Simulation summary

| Crystal | Symmetry | System | Functional | Remark | Result | measured |
|---|---|---|---|---|---|---|
| ordered In0.5Ga0.5Se | #186 | -1.5% biaxial strain parallel to (0001) | rev-vdW-DF2 | - | atomic volume 27 A^3/atom | - |
| TlGaSeTe | #156 | - | PET-OMat-S (machine-learned potential) | doubtful: it includes the strain energy of another functional's geometry | formation energy -0.2 eV per atom | - |
| SnSi2CGe2 | #44 | +1.2% biaxial strain parallel to (001) | PBEsol | - | electronic DOS in a window of about ±0.2 eV centered on the Fermi energy 0.231 states/eV per atom; energy difference ΔE with respect to the unstrained lattice 2.129 meV atom⁻¹; ⟨σ∥⟩ (tension positive) 1.554 GPa | - |
| HfZrSiGeO8 | I-4m2 | +3% uniaxial strain along [110], other dimensions held | HSE06@PBE | - | theoretical bandgap energy 6.4 eV | - |
| CuGaSeTe | #24 | - | LDA | without LO-TO splitting | highest Γ-point phonon frequency 228 cm^-1 | - |
| ordered GeS0.5Se0.5 | - | ultrathin sheet | PBEsol | - | average in-plane Young's modulus of the sheet 43.35 N/m | - |
| Pb2TiRuO6 | I4/m | -0.8% uniaxial strain along [001] | r2SCAN | - | electronic DOS in a window of about ±0.2 eV centered on the Fermi energy 0.241 states/eV per atom; electron spin polarization in an energy window around EF -100 %; largest on-site spin moment 1.104 Bohr magnetons; energy difference ΔE with respect to the unstrained lattice 0.552 meV atom⁻¹; uniaxial normal stress (compression negative) -1.772 GPa | - |
| Ba2YNbO6 | #225 | in the unit cell of Ba2ScNbO6 | PBE | - | static k value 42 | unstrained Ba2YNbO6 (Fm-3m): static permittivity 33 (at 1 MHz) |
| FeGa3 | #136 | -1.2% biaxial strain parallel to (001) | r2SCAN | - | atomic volume 15 A^3/atom | unstrained FeGa3 (P42/mnm): volume 16.07 Å³/atom (diffraction) |
| ZnIn2Se4 | #227 | - | PBE | - | theoretical smallest direct gap 0.389 eV | ZnIn2Se4 (alloy, I-42m): smallest direct gap 1.82 eV |
| CsNaO8I2 | #166 | - | PBE | doubtful | hole conductivity effective mass (directional harmonic mean) 4.515 m_0 | - |
| ordered Hf0.5Ti0.5O2 | #119 | - | PET-OMAD-S (machine-learned potential) | - | atomic volume 13 A^3/atom | - |
| WMo6C7 | P-6m2 | at 4 GPa | revTPSS | - | atomic volume 10 A^3/atom | - |
| AuCu2I3 | #156 | +2.4% axial strain along [11-20] at fixed cross-section | PBEsol | - | hole conductivity effective mass (directional harmonic mean) 0.299 m_0; energy difference ΔE with respect to the unstrained lattice 2.664 meV atom⁻¹; uniaxial normal stress (compression negative) 1.294 GPa | - |
| rock-salt NaBr | - | - | PBE | - | average high-frequency dielectric constant 2.834; n_avg (long-wavelength limit, mean over directions) 1.684; birefringence (ne − no) 0.000 | electronic permittivity 2.6 (table mostly at 300 K), refractive index 1.616 (at 2000 nm) |
| ordered Sr0.5Ca0.5O | #166 | uniaxially strained by +1.2% along [0001] | PBE | - | a-axis length 3.534 Å; length of lattice vector c 17.61 Å; mass per unit volume 4.175 g/cc; mean nearest-neighbour (NN) spacing 2.491 Å; distance from calcium to the closest atom in its first coordination shell 2.467 Å; d_max from Ca to its first coordination shell 2.467 Å | - |